We ran TPSS on tetragonal GaInCuLiTe4 in I-4 (remark: doubtful: it includes the strain energy of another functional's geometry) and found that its ΔHf is -0.4 eV atom⁻¹. When rock-salt SnSe is calculated with r2SCAN, the volume per atom is 27 Å^3/atom. In the lab, it shows a volume of 27.27 Å³/atom (diffraction). When tetragonal GaNi2Zn in P4/mmm is calculated with PBEsol, the bulk modulus K is 173 GPa. When tetragonal CuIn2O4 in I4/mmm is calculated with optB86b-vdW, the density of states N(E) averaged over approximately EF ± 0.2 eV is 0.213 states/eV per atom. When trigonal Y2O2Se in P-3m1 (uniaxially strained by -1% along [11-20]) is calculated with ωB97X, the computed direct gap Eg,dir is 7.843 eV. We ran r2SCAN on trigonal PdTe2 in P-3m1 (uniaxially strained by -0.75% along [0001]) and found that its density of states N(E) averaged over approximately EF ± 0.2 eV is 0.462 states/eV per atom, its average band velocity magnitude at EF is 6.539 10⁵ m/s, its strain energy is 0.226 meV per atom and its uniaxial tensile stress (negative in compression) is -0.318 GPa. We ran r2SCANh on Hg3Be3Se4Te2 in P3m1 and found that its volume per atom is 25 Å^3/atom. We ran MACE-MPA-0 (machine-learned potential) on hexagonal V2ZrHf3N6 in P-6m2 and found that its lowest Γ-point phonon frequency excluding acoustic modes (imaginary reported as negative) is 64.59 cm⁻¹.